crystal, symmetry, case, method, remark, result, experimental value
Al2GaSc2N5, R3m, -, HSE06, without LO-TO splitting, highest-frequency Γ mode without LO–TO splitting 773 cm⁻¹, -
In2AlSe2P2, C2/m, -, LDA, -, enthalpy of formation -0.2 eV per atom, -
PtNi5, P-6m2, -, PBEsol, -, magnetic moment 0.6 μB per atom, -
Al3In4P6Sb, Cm, shear strain of +3% between the [001] and [010] directions, evGW@r²SCAN, -, calculated bandgap 2.0 eV, -
NiLaO4, P-1, -, HSE06, without LO-TO splitting, highest-frequency Γ mode without LO–TO splitting 964 cm⁻¹, -
HgSnSe, Cmme, -2% biaxial strain in the (001) plane, r²SCAN+rVV10, without LO-TO splitting, highest-frequency Γ mode without LO–TO splitting 140 cm⁻¹, -
calcium hexafluorotitanate, Fm-3m, -, HSE06, -, enthalpy of formation -3.8 eV per atom, -
Cu3Se2, R32, -, MACE-MPA-0 (machine-learned potential), -, mean atomic volume 17 Å3/atom, Cu3Se2 (P-421m): volume = 17.54 Å³/atom (diffraction)
Al2GaScN4, P-42m, under uniaxial strain of -3% in the [001] direction, PBEsol, -, mean atomic volume 12 Å3/atom, -
AlCu4Hf, F-43m, -, HISS+SOC, -, mean atomic volume 14 Å3/atom, -
AlZr4B7, P-6m2, -, PET-OMAD-S (machine-learned potential), -, G_VRH 170.6 GPa; Young's modulus E in the Hill approximation 398.4 GPa; frequency of the highest optical mode at Γ in the computed cell 782.2 cm⁻¹; ν_H 0.168; longitudinal wave velocity of the polycrystalline aggregate 8.523 km s⁻¹; v_t (polycrystal) 5.386 km s⁻¹, -
BaSbO3, R-3, "biaxial ε_∥ = -2.25%, (11-20) plane", PBEsol, -, energy relative to the unstrained structure 9.671 meV atom⁻¹; mean in-plane stress σ_∥ (positive = tensile) -4.930 GPa, -
Ge3Si5C8, P3m1, -, PBEsol, -, enthalpy of formation 0.0 eV per atom, -
Zn5CdS6, Pmm2, -, PET-OMAD-S (machine-learned potential), -, mean κ_lat (T = 300 K) 14.62 W/m-K; orientation-averaged phonon thermal conductivity at 300 K for isotopically pure material 15.80 W/m-K, -
Sn4Ge7Si, P3m1, -2% biaxial strain in the (0001) plane, GAM, -, calculated bandgap 0.0 eV, -
CrAu2O2, P-3m1, "biaxial ε_∥ = -0.5%, (0001) plane", HSE06, doubtful, DOS near E_F (about ±0.2 eV) 0.240 states/eV per atom, -
BNbO4, F-43m, -, MACE-MPA-0 (machine-learned potential), -, longitudinal wave velocity of the polycrystalline aggregate 8.057 km s⁻¹; v_t (polycrystal) 3.466 km s⁻¹; θ_D from the mean sound velocity 440.1 K, -
HgNa3F6, R3, at a pressure of 4 GPa, HSE06, "doubtful: a missing or small moment may come from starting with too little spin, or none", calculated bandgap 0.0 eV, -
WMoSc4N8, F222, -, MACE-MPA-0+D3(BJ) (machine-learned potential), -, G_VRH 42.83 GPa; Young's modulus E in the Hill approximation 116.6 GPa; frequency of the highest optical mode at Γ in the computed cell 864.0 cm⁻¹; mixing energy relative to Sc2WN4 and Sc2MoN4 in the Fddd structure -3.092 meV atom⁻¹; ν_H 0.362; longitudinal wave velocity of the polycrystalline aggregate 6.114 km s⁻¹, -
LaAgZnAl2, Imm2, -, AM05, -, DOS near E_F (about ±0.2 eV) 0.482 states/eV per atom, -
ZnPbO2, Pnma, at a pressure of 8 GPa, PBEsol, -, calculated minimum direct energy gap 1.513 eV, -
Zn2MgSe3, P3m1, -, PET-MAD-S 1.6 (machine-learned potential), -, G_VRH 24.55 GPa; Young's modulus E in the Hill approximation 64.16 GPa; C11 94.23 GPa; C12 37.67 GPa; C13 32.39 GPa; C33 104.1 GPa, -
SnSi4Ge2C, Pm, "biaxial ε_∥ = -1%, (001) plane", r²SCAN, -, lowest Γ-point phonon frequency excluding acoustic modes (imaginary reported as negative) 57.37 cm⁻¹, -
GaInMo2O8, Imm2, -, r²SCAN+rVV10, -, DOS near E_F (about ±0.4 eV) 0.237 states/eV per atom; DOS spin polarization near E_F 78.57 %; highest spin magnetic moment among all atomic sites 0.890 Bohr magnetons, -